First-principles data

Compound & Symmetry & Case & Functional & Remark & Result & experimental value \\
\hline
rhombohedral LaAlO3 & R-3c & +3% biaxial strain in the (11-20) plane & HSE06@PBE & - & calculated energy gap 5.07 eV & unstrained LaAlO3 (R-3c): band gap = 5.6 eV (single crystal, optical measurement) \\
NbMoV$_2$O$_8$ & Pmmm, #47 & - & DFT-PBEsol & - & net magnetization 0.31 μB/atom & - \\
Zr2S3Se & P3m1 & - & rVV10 & - & unit-cell parameter a 3.731 Å; c-axis length 11.84 Å; mass per unit volume 4.159 g/cm³; average nearest-neighbour interatomic distance 2.610 Å & - \\
GeSb$_2$Te$_4$ & - & 2D form & revPBE & doubtful & E$_{vac}$ − E$_{CBM}$ 4.68 eV & - \\
Ba2SbTaO6 & P4/mmm & at 8 GPa & DFT-PBEsol & doubtful & mean density of states in a window of roughly ±0.2 eV centred on E$_F$ 0.126 states/eV per atom & - \\
IrCoNiAl$_3$ & P3m1, #156 & - & DFT-PBE & - & mean atomic volume 12.7 Å3/atom & - \\
CoPd & R$\bar{3}$m, #166 & pressure: 4.5 GPa & SevenNet-0 (machine-learned potential) & - & mean atomic volume 13.1 Å3/atom & - \\
ZrSnP2Cl2 & - & sheet & DFT-PBEsol & doubtful & E$_{vac}$ − E$_{CBM}$ 5.50 eV & - \\
GaTe & - & 2D form, isotropic in-plane strain of +6% & HSE06@PBE & - & calculated minimum direct band gap 1.464 eV & - \\
GaAl$_2$BSb$_4$ & P3m1, #156 & - & SevenNet-0 (machine-learned potential) & - & mean atomic volume 26.8 Å3/atom & - \\
MgZn$_3$Te$_4$ & Amm2, #38 & (001) plane strained biaxially by +1.5%, remaining dimensions unchanged & rev-vdW-DF2 & - & calculated minimum direct band gap 1.007 eV & unstrained MgZn3Te4 (alloy, F-43m): band gap = 2.4 eV (UV-vis-NIR transmittance) \\
simple cubic Bi & - & - & WC & - & mean atomic volume 33.4 Å3/atom & Bi (R-3m): volume = 35.07 Å³/atom (78 K, diffraction) \\
Cd$_2$CuGeO$_4$ & Cm, #8 & lattice fixed to that of Mg$_2$CuGeO$_4$ & DFT-PBEsol & doubtful: a control may not isolate what it is meant to, or may not be quite as described & mean density of states in a window of roughly ±0.2 eV centred on E$_F$ 0.102 states/eV per atom & - \\
Sr$_3$V$_2$O$_5$F$_2$ & I4/mmm, #139 & - & PBE+U & - & mean atomic volume 14.1 Å3/atom & - \\
MoSn$_2$S$_6$ & R$\bar{3}$, #148 & -1.5% uniaxial deformation along [0001], cell otherwise fixed & rev-vdW-DF2 & - & E(ε) − E(0) 0.472 meV atom⁻¹; applied uniaxial stress (σ > 0 for tension) -0.497 GPa & - \\
GeSe & - & 2D form & HSE06@PBE & - & ionization potential 4.40 eV & - \\